Computed values

formula, symmetry, case, experimental value, method, result
rhombohedral Ca2Pt3O8, "R-3m, #166", -, -, PBE, computed largest energy gap near the Fermi level 1.023 eV; computed occupied-unoccupied gap 1.023 eV
GaAlSb2, R3m, "neutral Sb vacancy (next to 1 Al and 3 Ga), 28-atom cell", -, PBEsol, computed largest energy gap near the Fermi level 0.236 eV; computed occupied-unoccupied gap 0.000 eV
tetragonal ordered ZnS0.5Se0.5, "P-4m2, #115", -, -, HSE06@PBE, computed largest energy gap near the Fermi level 2.752 eV; computed occupied-unoccupied gap 2.752 eV
orthorhombic TiSi2O6, "C222, #21", -, -, WC, computed largest energy gap near the Fermi level 4.202 eV; computed occupied-unoccupied gap 4.202 eV
rhombohedral AlBN2, "R3m, #160", "B_Al^{0}, 28-atom cell", -, PBEsol, computed largest energy gap near the Fermi level 3.115 eV; computed occupied-unoccupied gap 3.115 eV
orthorhombic PbSrHfTiO6, "Pmm2, #25", "Ni_Hf, 1 in 4", -, r2SCANh, computed largest energy gap near the Fermi level 1.604 eV; computed occupied-unoccupied gap 1.274 eV
GaAl2BAs4, Pm, "neutral Ga vacancy, 32-atom cell", -, PBE, computed largest energy gap near the Fermi level 0.220 eV; computed occupied-unoccupied gap 0.000 eV
hexagonal WSSe, "P-6m2, #187", "V_Se^{0}, 24-atom cell", "WSSe (P3m1): optical gap 1.84 eV (film, 1 layer, photoluminescence band centre)", LDA, computed largest energy gap near the Fermi level 0.630 eV; computed occupied-unoccupied gap 0.630 eV
2H-MoS2, "P6_3/mmc, #194", "Bi_Mo, under +1% of biaxial strain in the (0001) plane, 1 in 8", -, PBE+D3(BJ), computed largest energy gap near the Fermi level 0.219 eV; computed occupied-unoccupied gap 0.000 eV
w-BN, "P6_3mc, #186", -, "BN (hexagonal, P63/mmc): band gap 6.0 eV", PBE0@PBE, computed largest energy gap near the Fermi level 7.263 eV; computed occupied-unoccupied gap 7.263 eV
NaYS2, R-3m, "neutral Y vacancy, 28-atom cell", "NaYS2 (R-3m): band gap 4.01 eV (doped, band edge in photoluminescence excitation)", HSE06, computed largest energy gap near the Fermi level 2.655 eV; computed occupied-unoccupied gap 0.000 eV; M_tot per cell 3 Bohr magnetons; maximum local spin moment 0.286 Bohr magnetons
CaCl2-type TiO2, -, under -1.5% of biaxial strain in the (100) plane, "unstrained TiO2 (anatase, I41/amd): band gap 3.2 eV", PBE, computed largest energy gap near the Fermi level 1.950 eV; computed occupied-unoccupied gap 1.950 eV